DFT results

BEEF-vdW gives Li6SbAs (space group P-6m2) (1 + 1 superlattice) a volume of 17.8 Å³ per atom.

HSE06 gives tantalum nickel silicide (TaNi2Si2) (space group I4/mmm) a formation energy of -0.57 eV per atom.

r2SCAN gives TiAuAl intermetallic (space group F-43m) a mean electron effective mass of 0.73 electron masses.

PBEsol gives Cu2AuIn2 intermetallic (space group P3m1) a resistivity at 300 K of 7.8 μΩ cm.

PBEsol gives Rh2Cu3 intermetallic (space group R-3m) (biaxial ε_∥ = +0.5%, (0001) plane) a volume of 12.5 Å³ per atom.

PET-MAD-S 1.6 (machine-learned potential) predicts that CsRbLi3I5 (space group Cm) has a volume of 37.6 Å³ per atom.

HSEsol predicts that La5YAu4In2 intermetallic (space group I4mm) has a volume of 26.7 Å³ per atom.

rVV10 predicts that AuBr3 (space group P-1) (at 1.5 GPa) (remark: without LO-TO splitting) has a highest zone-center phonon frequency of 227 cm⁻¹.

HSE06 predicts that calcium gold silicide (Ca2Au3Si) (space group R-3m) (in the unit cell of Ca2Pd3Si) (remark: without LO-TO splitting) has a highest zone-center phonon frequency of 325 cm⁻¹.

HSE06 gives PbZn4S4Te (space group R3m) a formation energy of -0.70 eV per atom.

M08-HX predicts that BiBaO2I (space group I4mm) (applied [100]–[001] shear of +2.25%) has a calculated smallest direct gap of 5.834 eV.

SevenNet-l3i5 (machine-learned potential) predicts that lanthanum hafnium bismuth oxide (LaHfBiO6) (space group P312) has a lowest optical phonon at the zone centre (negative if imaginary) of 77.44 cm⁻¹.

r2SCAN+SOC predicts that Bi2Sc4AsTe (space group Cmmm) has a volume of 25.0 Å³ per atom.

PET-OMat-S (machine-learned potential) gives strontium lanthanum oxide (SrLaO4) (space group Cm) a lowest optical phonon at the zone centre (negative if imaginary) of 98.16 cm⁻¹.

vdW-DF-cx predicts that orthorhombic MgGeN2 (space group Pna21) has a calculated smallest direct gap of 2.546 eV. Experimentally, MgGeN2 (Pna21) has a band gap of 4.28 eV (film, optical transmittance).

PBEsol gives Nb6C2ON3 (space group Cm) (+2.4% biaxial strain in the (001) plane) a lowest optical phonon at the zone centre (negative if imaginary) of 175.8 cm⁻¹.

r2SCAN gives LiIrBiAsO6 (space group R3) a volume of 12.3 Å³ per atom.

LDA gives Sn2ZrS3Se3 (space group P3m1) (+1% biaxial strain parallel to (0001), zero out-of-plane strain) an energy relative to the unstrained cell of 2.102 meV/atom and a mean in-plane stress, positive in tension of 1.496 GPa.

r2SCAN predicts that barium monoaluminate (space group C2) (-1.2% strain applied along the [001] axis) (remark: doubtful) has a static dielectric constant of 15.3.

HSE06 predicts that cobalt gallium germanide (CoGaGe) (space group P4/nmm) has a density of states within about 0.4 eV of the Fermi level of 0.263 states/eV per atom, a spin polarisation near the Fermi level of -2.34 % and a largest spin moment on one atom of 0.989 μB.

PBEsol predicts that yttrium hafnium nitride (Y2HfN3) (space group P-3m1) (remark: doubtful: two programs disagree under PBEsol) has a formation energy of -1.90 eV per atom.

N12 predicts that Ga4B2As3Sb3 (space group P3m1) (biaxial ε_∥ = +0.5%, (0001) plane) has a volume of 22.5 Å³ per atom.

r2SCAN gives cesium potassium palladium hydride (CsKPdH2) (space group I4mm) a static dielectric constant of 10.1.

r2SCAN gives NiGe2 (space group Pnnm) a density of states within about 0.2 eV of the Fermi level of 0.352 states/eV per atom.